{"formula": "MgSnGe2O6", "sg": "C2/c, No. 15", "case": "(001) facet, 10.7 Å film", "xc": "r2SCAN+rVV10", "calculated smallest direct gap [eV]": 3.127}
{"formula": "AgPbI3", "sg": "Cmc21", "case": "sheet, 2 layers", "xc": "HSE06+D3(BJ)", "calculated smallest direct gap [eV]": 3.169}
{"formula": "YInI6", "sg": "C2, No. 5", "xc": "r²SCAN", "calculated smallest direct gap [eV]": 2.141}
{"formula": "MgZn2S3", "sg": "Cmc21", "case": "(100) surface, 11.6 Å film", "xc": "HSE", "calculated smallest direct gap [eV]": 4.014}
{"formula": "MgPbSnSe3", "sg": "P3m1", "case": "(11-20) surface, 6.2 Å film", "xc": "HSE", "calculated smallest direct gap [eV]": 1.040}
{"formula": "SrCa4S5", "sg": "C2/m", "xc": "r2SCAN+D3(BJ)", "calculated smallest direct gap [eV]": 3.341}
{"formula": "AlNbO4 (aluminum niobate)", "sg": "P2_12_12, No. 18", "case": "(010) facet, 7.4 Å film", "xc": "r²SCAN", "calculated smallest direct gap [eV]": 2.708}
{"formula": "SnGeO4", "sg": "I41md", "xc": "HISS", "calculated smallest direct gap [eV]": 4.341}
{"formula": "MgAs2O6", "sg": "P-31m, No. 162", "case": "(11-20) facet, 4.8 Å film", "xc": "HSEsol", "calculated smallest direct gap [eV]": 3.918}
{"formula": "ZrTi2GeO8", "sg": "Cmm2", "case": "(100) surface, 9.7 Å film", "xc": "HSE", "calculated smallest direct gap [eV]": 2.953}
{"formula": "Cd3HgSe4", "sg": "Pmn2_1, No. 31", "case": "(110) facet, 11.3 Å film", "xc": "HISS", "calculated smallest direct gap [eV]": 2.199}
{"formula": "ZnBr2 (zinc bromide)", "sg": "I-42d, No. 122", "case": "(110) facet, 8.2 Å film", "xc": "SOGGA", "calculated smallest direct gap [eV]": 3.172}
{"formula": "Sc4SnC2Se", "sg": "P-6m2, No. 187", "case": "(11-20) facet, 3.4 Å film", "xc": "HSE", "remark": "doubtful", "calculated smallest direct gap [eV]": 0.827}
{"formula": "AuTlBr4", "sg": "C2/m, No. 12", "case": "freestanding sheet, 4 layers", "xc": "HSE", "calculated smallest direct gap [eV]": 1.736}
{"formula": "InGa2TeSe2", "sg": "Cm, No. 8", "case": "freestanding sheet, 2 layers", "xc": "r2SCAN+D3(BJ)", "calculated smallest direct gap [eV]": 1.415}
{"formula": "Cd2ZnSSe2", "sg": "P3m1, No. 156", "xc": "GGA-PBEsol", "calculated smallest direct gap [eV]": 0.696}
{"formula": "CsMgTlTe2", "sg": "C2/m", "xc": "r²SCAN", "calculated smallest direct gap [eV]": 2.100}
{"formula": "LuTeH", "sg": "P-6m2, No. 187", "case": "(11-20) facet, 5.8 Å film", "xc": "HSE", "calculated smallest direct gap [eV]": 1.679}
{"formula": "MgInBr3", "sg": "Pnma, No. 62", "xc": "r2SCAN+rVV10", "calculated smallest direct gap [eV]": 2.716}
{"formula": "α-cristobalite GeO2", "sg": "P41212", "case": "(100) surface, 5.0 Å film", "xc": "GGA-PBEsol", "calculated smallest direct gap [eV]": 3.628, "experiment": "bulk GeO2 (rutile, P42/mnm): band gap 4.68 eV"}
{"formula": "LaSO", "sg": "Cmce", "case": "(110) surface, 8.0 Å film", "xc": "GGA-PBEsol", "calculated smallest direct gap [eV]": 2.066}
{"formula": "MgZn3O4", "sg": "I4/mmm, No. 139", "xc": "HISS", "calculated smallest direct gap [eV]": 5.471, "experiment": "Mg0.25Zn0.75O (alloy, wurtzite, P63mc): band gap 3.8 eV (film, 300 K, optical absorption)"}
{"formula": "KNa2VO4", "sg": "I-42m, No. 121", "case": "(100) facet, 11.5 Å film", "xc": "HSE03", "calculated smallest direct gap [eV]": 4.830}
{"formula": "CdI2 (cadmium iodide)", "sg": "P-3m1, No. 164", "xc": "HSE03", "calculated smallest direct gap [eV]": 3.251, "hole mass (harmonic mean over directions) [m_e]": 0.913, "experiment": "CdI2 (P63mc): smallest direct gap 3.8 eV (at an unstated temperature, by optical reflectivity, on a single crystal)"}